Calculations on TiNiCu2(001) (space group Pmmn, #59) (spin-paired calculation) with r²SCAN yield a γ_surf of 2.02 J m-2.
Calculations on cubic perovskite SrMnO3 with r²SCAN yield a theoretical direct gap Eg^dir of 0.96 eV. When SrMnO3 (4H hexagonal perovskite, P63/mmc) is measured, the band gap is 2.5 eV (film, UV-Vis transmission).
Calculations on RbBaTa2Nb3O9(001) (space group P4mm, #99) (slab: large) with r²SCAN yield an Ead of S using r²SCAN of -1.33 eV and a hydrogen adsorption energy minus sulfur adsorption energy with the r2SCAN meta-GGA functional of 1.07 eV.
With r2SCAN+rVV10, we obtain for Cd2Zn2(SH)S3Br (space group P2_1/m, #11) a formation energy of -0.78 eV/atom.
With r²SCAN, we obtain for La3Lu2Ga3O12 garnet a volume of 13.9 Å³/atom.
With PBEsol, we obtain for TlLaO3 (space group Pnma) a volume of 15.0 Å³/atom.
Calculations on CaLuSi2(001) (space group P2_1/m, #11) with r²SCAN yield a γ_surf of 0.96 J m-2.
Calculations on Ca3GeSe2S2 (space group Pmn2_1, #31) with r2SCAN+rVV10 yield a volume of 23.6 Å³/atom.